First-principles data

DFT-r2SCAN predicts that BiC₂HfHgTi₂ [R3m, no. 160] has an average volume per atom of 16 Å3/atom.
r²SCAN+U predicts that Ge₂Ni₂Y [I4/mmm, no. 139] has an average volume per atom of 16 Å3/atom.
DFT-r2SCAN predicts that Al₁₉Ga₂LaNa₂NiO₃₅ [P-1, no. 2] has an average volume per atom of 10 Å3/atom.
DFT-r2SCAN gives MoN₈Ti₇ [P4/mmm, no. 123] an average volume per atom of 10 Å3/atom.
DFT-r2SCAN predicts that Mg7Ru2O9 [P-31m] has an average volume per atom of 10 Å3/atom.
DFT-r2SCAN gives HMgP [P4/nmm, no. 129] an average volume per atom of 19 Å3/atom.
DFT-r2SCAN predicts that NbO₄Rh [P-42₁m, no. 113] has an average volume per atom of 11 Å3/atom.
DFT-r2SCAN predicts that Sn₂Ta₃W₂ [I4/mmm, no. 139] has an average volume per atom of 19 Å3/atom.
DFT-r2SCAN gives La₂MoN₆W [C2, no. 5] an average volume per atom of 16 Å3/atom.
r²SCAN+rVV10 predicts that KMgO₆SbSn [P-3, no. 147] has an average volume per atom of 13 Å3/atom.
DFT-r2SCAN gives Pt₃TiY₃Zr [P-31m, no. 162] an average volume per atom of 22 Å3/atom.
DFT-r2SCAN gives cubic F₂Sr [Fm-3m, no. 225] an average volume per atom of 16 Å3/atom. Experimentally, it has a volume of 15.54 Å³/atom (diffraction).
r²SCAN+rVV10 predicts that Ge₂SeTe [P6₃mc, no. 186] has an average volume per atom of 26 Å3/atom.
DFT-r2SCAN predicts that O₅PTa [Pnma, no. 62] has an average volume per atom of 15 Å3/atom. When O5PTa (P21/c) is measured, the volume is 14.08 Å³/atom (diffraction).
DFT-r2SCAN gives RhSnSb [F-43m] an average volume per atom of 22 Å3/atom.
r²SCAN+rVV10 predicts that F₃₆Li₆Nb₅Sb [P3, no. 143] has an average volume per atom of 12 Å3/atom.